## Ag2Pt2ScY in Pm
HSE results
volume: 19.4 Å³ per atom

## MoTaW5 in Fmm2
GGA-PBEsol results
volume: 15.9 Å³ per atom

## Sn2Ta in Fddd
GGA-PBEsol results
volume: 21.8 Å³ per atom
expt.: volume 22.04 Å³/atom (diffraction)

## Sn4Ge4Se7S5 in P1
r2SCAN+rVV10 results
volume: 26.8 Å³ per atom

## Cd3HgS3Se in Amm2
WC results
volume: 25.4 Å³ per atom

## IrNiRhAl4 in Amm2
HSE12s results
volume: 14.1 Å³ per atom

## zinc-blende BP in F-43m
GFN1-xTB (tight binding) results
volume: 12.0 Å³ per atom
expt.: volume 11.77 Å³/atom (diffraction)

## Co8Ni3 in C2/m
PET-OMat-S (machine-learned potential) results
volume: 10.8 Å³ per atom

## Ti2GaSi2 in C2/m
GGA-PBEsol results
volume: 14.8 Å³ per atom

## CdAs2 in I4122
PET-OMat-S (machine-learned potential) results
volume: 26.6 Å³ per atom

## PdPt3Si8 in C2/m
r²SCAN results
volume: 15.9 Å³ per atom

## Sc2HfZr5N8 in I4/mmm
GGA-PBEsol results
volume: 11.6 Å³ per atom